Simulation summary

Q: What does DFT (LDA) give for SnVS2Se2 (P3m1) ((0001) biaxial strain, ε = +0.8%)?
A: The density of states within about 0.2 eV of the Fermi level is 0.438 states/eV per atom, the spin polarisation near the Fermi level is 72.01 %, the largest spin moment on one atom is 1.110 μB, the energy relative to the unstrained cell is 1.155 meV/atom and the mean in-plane stress, positive in tension is 0.982 GPa.

Task: estimate the rev-vdW-DF2 result for MoSeTe (P3m1).
Answer: volume 23.0 Å³/atom

Task: estimate the PW91 result for hcp Sc (P63/mmc) (at 1.5 GPa).
Answer: computed band gap 0.00 eV
As measured, Sc (P63/mmc) at ambient pressure has a band gap of 0 eV (a metal, no gap).

Q: What does DFT-PBE give for Mg3Ca2Si (R-3m)?
A: The density is 2.011 g/cm³, the mean distance to the nearest neighbour is 3.133 Å, the lattice constant a is 5.914 Å, the lattice constant c is 14.81 Å and the mean distance from the Mg site to its 6 nearest neighbours is 2.972 Å.